First-principles data

With PBE, we obtain for GeSi2O6 in C2 ((100)-plane biaxial strain: +1%) a V/N of 13.9 Å^3/atom.
Calculations on β-brass (CuZn) with SCAN yield a V/N of 12.3 Å^3/atom. As measured, it has a volume of 12.77 Å³/atom (diffraction).
With r2SCAN, we obtain for Cd3In in Pm-3m a V/N of 22.7 Å^3/atom.
Calculations on YAl4GaN6 in P3m1 with r²SCAN+rVV10 yield a V/N of 11.6 Å^3/atom.
Calculations on Ba2TiSnO6 in P4/mmm (ε_[001] = -1.2%, uniaxial) with r2SCAN yield a V/N of 13.4 Å^3/atom.
Calculations on AgHF2 in R-3m (at 4 GPa) with PBEsol yield a V/N of 11.1 Å^3/atom.
With PBEsol, we obtain for SrZrO3 in P4mm a V/N of 14.3 Å^3/atom. Measurements on SrZrO3 (Pnma) find a volume of 13.79 Å³/atom (diffraction).
With PBE, we obtain for marcasite-type OsSb2 a V/N of 22.0 Å^3/atom. As measured, it has a volume of 20.95 Å³/atom (diffraction).
Calculations on D019 Fe3Sn in P63/mmc (spins alternating (0001) planes) with PBE yield a V/N of 13.8 Å^3/atom. As measured, Fe3Sn (P63/mmc) has a volume of 13.98 Å³/atom (diffraction).
Calculations on ordered Si0.5Ge0.25Sn0.25 in R3m (ε_[0001] = -1%, uniaxial) with PET-MAD-S 1.6 (machine-learned potential) yield a V/N of 24.0 Å^3/atom.
Calculations on Y2GaSbN4 in P3m1 (at 3 GPa) with PBE yield a V/N of 16.1 Å^3/atom.
Calculations on Na2KInF6 in Fm-3m with r2SCAN yield a V/N of 18.2 Å^3/atom.
With PBEsol, we obtain for MnPtCoNi5 in Pmmm a V/N of 11.3 Å^3/atom.
Calculations on SrZrO2Te in P4/mmm with PBE yield a V/N of 21.8 Å^3/atom.
With SevenNet-0 (machine-learned potential), we obtain for magnetite (Fe3O4) in Fd-3m ((001)-plane biaxial strain: -2.4%) (remark: not the ground state) a V/N of 10.9 Å^3/atom. Experimentally, unstrained Fe3O4 (Fd-3m) has a volume of 10.56 Å³/atom (diffraction).
Calculations on InGaS2 in P-6m2 with PET-OMat-S+D3(BJ) (machine-learned potential) yield a V/N of 23.8 Å^3/atom.
Calculations on KLiTa2O6 in R3 ((0001)-plane biaxial strain: -1.5%) with SevenNet-l3i5 (machine-learned potential) yield a V/N of 12.6 Å^3/atom.
Calculations on GeC3Si6 in Cm ((001)-plane biaxial strain: +2%) with PBEsol yield a V/N of 14.5 Å^3/atom.
Calculations on TiO2-II in Pbcn with GFN1-xTB (tight binding) yield a V/N of 9.2 Å^3/atom. In the lab, TiO2 (P42/mnm) shows a volume of 10.41 Å³/atom (diffraction).
With PET-OMat-S (machine-learned potential), we obtain for CeLaCo2Si2 in P4mm ((001)-plane biaxial strain: +0.5%) a V/N of 19.5 Å^3/atom.
Calculations on Al4PAs2Sb in Pm (-2.25% biaxial strain in the (010) plane) with PBEsol yield a V/N of 23.0 Å^3/atom.
With AM05, we obtain for rock-salt ScN in Fm-3m a V/N of 11.2 Å^3/atom. Experiment gives ScN (Fm-3m) a volume of 11.46 Å³/atom (diffraction).
Calculations on NiCo2Si6 in Immm with PW91 yield a V/N of 13.1 Å^3/atom.
With LDA, we obtain for Sc3AlN4 in Pm-3m a V/N of 10.4 Å^3/atom.
With PBE, we obtain for CaCd2P2 in P-3m1 a V/N of 22.7 Å^3/atom. When it is measured, the volume is 22.28 Å³/atom (diffraction).
With RPBE, we obtain for rock salt NaBr a V/N of 29.6 Å^3/atom. As measured, NaBr (Fm-3m) has a volume of 26.64 Å³/atom (diffraction).
With PET-MAD-S 1.6 (machine-learned potential), we obtain for Y5InN6 in C2/m a V/N of 14.4 Å^3/atom.
With PET-OMat-S (machine-learned potential), we obtain for costibite CoSbS ((100)-plane biaxial strain: -1%) a V/N of 17.0 Å^3/atom. Experimentally, unstrained CoSbS (Pmn21) has a volume of 17.15 Å³/atom (diffraction).
Calculations on TiMoAl6 in P4/mmm with EAM (force field) (remark: doubtful: it relaxed to a cell whose proportions differ from the given one's by over 8%) yield a V/N of 17.0 Å^3/atom.
Calculations on Heusler Ni2MnIn with WC yield a V/N of 13.3 Å^3/atom. In experiments on it, the volume is 13.96 Å³/atom (diffraction).
Calculations on MoCu in P4/mmm with PBEsol yield a V/N of 13.3 Å^3/atom.
With SevenNet-0 (machine-learned potential), we obtain for Mg2Zn3O5 in R-3m (at 3 GPa) a V/N of 9.8 Å^3/atom.